Simulation summary

tetragonal Zr2MoAg (P4/mmm, No. 123) by MACE-MPA-0 (machine-learned potential) -> average volume per atom 19.5 Å³ per atom
triclinic YZr4O9 (P1, No. 1), at 2.5 GPa by PBEsol (remark: without LO-TO splitting) -> top zone-centre optical mode 659 cm-1
cubic Rh2As (Fm-3m, No. 225) by LDA -> average volume per atom 15.0 Å³ per atom
monoclinic ZnV2O6 (C2, No. 5) by PBEsol (remark: doubtful: this method may have relaxed the cell to another structure than the given one) -> static dielectric constant κ 12.8; vs lab value: static permittivity 14.6 (by microwave dielectric measurement, on a sintered ceramic)
hexagonal Fe6BGe2 (P-62m, No. 189) by HISS (remark: doubtful: the cell isn't fully relaxed) -> calculated bandgap 0.00 eV
rhombohedral YAuSTe (R-3m, No. 166) by vdW-DF2 -> average volume per atom 28.2 Å³ per atom
Hf4IrAg (P4/mmm) by HSEsol -> near-Fermi-level density of states (DOS, window half-width ≈ 0.4 eV) 0.406 states/eV per atom
CuSbS (Pmn21) by LDA -> near-Fermi-level density of states (DOS, window half-width ≈ 0.2 eV) 0.335 states/eV per atom
orthorhombic TaVWSi6 (Fmm2, No. 42) by r²SCAN -> calculated bandgap 0.00 eV
tetragonal HfAuCu (P4/nmm, No. 129), on the lattice of HfPdCu by r²SCAN -> c-axis resistivity scaling figure of merit (ρ0λ) 44.25 10⁻¹⁶ Ω m²
cubic antiperovskite Ca3GeO (Pm-3m), at 4 GPa by HSE06 -> calculated bandgap 0.44 eV; vs lab value: Ca3GeO (Imma): optical gap 0.8 eV (from a Tauc plot for a direct gap, at room temperature, by diffuse reflectance, on a pressed powder)
cubic CaAu2In (Fm-3m, No. 225) by r²SCAN -> D_calc 10.67 g/cm^3, mean nearest-neighbour (NN) spacing 3.027 angstrom, lattice constant a 6.991 angstrom, average distance from the Au site to its 8 nearest neighbors 3.027 angstrom
trigonal Mg3Sn3S4Se2 (P3m1, No. 156) by PET-OMat-S (machine-learned potential) -> frequency of the lowest Γ-point optical mode (negative values denote imaginary frequencies) 39.67 cm-1
monoclinic In2CuGa3O6 (C2/m, No. 12) by LDA -> near-Fermi-level density of states (DOS, window half-width ≈ 0.4 eV) 0.219 states/eV per atom
Mg3Sn2ZnO6 (Pm) by LDA (remark: doubtful: it includes the strain energy of another functional's geometry) -> heat of formation -2.22 eV/atom
MgCdZnO3 (P3m1) by mBJ -> direction-averaged hole mass mh (harmonic mean) 1.357 m_e